Simulation summary

Crystal, Space group, Case, observed, Functional, Remark, Result
AgCu3Cl4, "I-42m, tetragonal", under biaxial strain of +0.8% in the (001) plane, -, HSE06, -, unit cell dimension a 5.657 Å; lattice parameter c 10.96 Å; mass density 4.170 g/cm^3; average nearest-neighbor distance 2.395 Å; shortest Cu–neighbor distance in the first coordination shell 2.360 Å; d_max from Cu to its first coordination shell 2.374 Å
AlAgTe2, "I-42d, tetragonal", -, "a = 6.309, c = 11.85 Å (chalcopyrite, 298 K)", r2SCAN, -, unit cell dimension a 6.375 Å; lattice parameter c 12.10 Å; mass density 5.269 g/cm^3; average nearest-neighbor distance 2.676 Å; shortest Te–neighbor distance in the first coordination shell 2.635 Å; d_max from Te to its first coordination shell 2.799 Å
CuGaSe2, P3m1, -, "CuGaSe2 (chalcopyrite, I-42d): density 5.56 g/cm³", r2SCAN, -, unit cell dimension a 3.965 Å; lattice parameter c 6.497 Å; mass density 5.468 g/cm^3; average nearest-neighbor distance 2.377 Å
SnH4, "C2/c, monoclinic", at 8 gigapascals, -, r2SCAN+rVV10, -, unit cell dimension a 7.798 Å; cell parameter along the b axis 3.766 Å; lattice parameter c 7.789 Å; mass density 4.291 g/cm^3; average nearest-neighbor distance 1.698 Å; average Sn-site bond length (4 nearest neighbors) 1.698 Å
TlAgSe, "Pnma, orthorhombic", under biaxial strain of -2.4% in the (010) plane, "TlAgSe (Pnma): a = 7.476, b = 4.638, c = 8.69 Å (diffraction, on the paper's own axes); unstrained TlAgSe (TiNiSi type, Pnma): density 8.93 g/cm³ (X-ray diffraction)", HSE06, -, unit cell dimension a 8.259 Å; cell parameter along the b axis 4.790 Å; lattice parameter c 7.441 Å; mass density 8.829 g/cm^3; average nearest-neighbor distance 2.860 Å; shortest Ag–neighbor distance in the first coordination shell 2.660 Å
Bi2SnIn2, "C2/m, monoclinic", -, -, PBEsol, -, unit cell dimension a 9.440 Å; cell parameter along the b axis 5.537 Å; lattice parameter c 11.43 Å; mass density 9.005 g/cm^3; average nearest-neighbor distance 3.152 Å; conventional unit-cell parameter β 108.8 degrees
AgAuTi4, "P4/mmm, tetragonal", -, -, r2SCAN, -, unit cell dimension a 2.976 Å; lattice parameter c 11.54 Å; mass density 8.065 g/cm^3; average nearest-neighbor distance 2.827 Å
ordered YRh2Al0.5Ga1.5, "Amm2, orthorhombic", -, -, r2SCAN, -, unit cell dimension a 5.967 Å; cell parameter along the b axis 5.974 Å; lattice parameter c 9.905 Å; mass density 7.764 g/cm^3; average nearest-neighbor distance 2.575 Å
PtF3, "R-3c, rhombohedral", -, -, r2SCAN, doubtful, unit cell dimension a 5.079 Å
ordered Mg0.5Zn0.5O, "Cmmm, orthorhombic", under biaxial strain of +1.5% in the (001) plane, -, r2SCAN, -, unit cell dimension a 7.883 Å; cell parameter along the b axis 7.897 Å; lattice parameter c 3.223 Å; mass density 4.029 g/cm^3; average nearest-neighbor distance 1.953 Å; shortest O–neighbor distance in the first coordination shell 1.942 Å
NiCuN, P4/nmm, at 12 GPa, -, r2SCAN, -, unit cell dimension a 2.725 Å; lattice parameter c 7.290 Å; mass density 8.361 g/cm^3; average nearest-neighbor distance 1.936 Å; average Ni-site bond length (5 nearest neighbors) 1.952 Å
HgAg2GeS3Te, "Cm, monoclinic", -, -, r2SCAN, -, unit cell dimension a 8.342 Å; cell parameter along the b axis 8.043 Å; lattice parameter c 7.193 Å; mass density 5.924 g/cm^3; average nearest-neighbor distance 2.404 Å; conventional unit-cell parameter β 124.1 degrees